DFT results

Calculations on hexagonal TiBeSi (space group P$\bar{6}$m2) with PBE yield a calculated band gap of 0.0 eV.

Calculations on rhombohedral Ba$_3$SrHfSb$_2$Se$_3$ (space group R3m) with HSE06 yield a calculated band gap of 0.2 eV.

Calculations on Tl3Cr(O2)4 (space group I-42m) with r²SCAN+U yield a volume per atom of 16 Å³/atom.

Calculations on orthorhombic CsCoFeO$_4$ (space group P222$_1$) with r²SCAN linear response, Monte Carlo yield a Néel temperature from linear-response theory of 1465 K.

With PBEsol, we obtain for trigonal Sc$_2$Ti$_2$B$_5$C (space group P$\bar{3}$m1) a volume per atom of 10 Å³/atom.

Calculations on Ba3Pb3V4O16 (space group P1) with r²SCAN yield a volume per atom of 16 Å³/atom.

In experiments on ScAlO3 (Pnma), the volume is 9.30 Å³/atom (293 K, diffraction). With r²SCAN, we obtain for rhombohedral ScAlO$_3$ (space group R$\bar{3}$) a volume per atom of 10 Å³/atom.

Experiment gives Y (P63/mmc) a cohesive energy of 4.402 eV per atom (enthalpy of sublimation). Experiment gives Y (α, hcp, P63/mmc) a density of 4.469 g/cm³. With r²SCAN, we obtain for hcp Y (NM calculation) a ρ$_{calc}$ of 4.41 g cm⁻³, a cohesive energy of 4.08 eV/atom and a DOS at E$_F$ of 1.822 per eV per atom.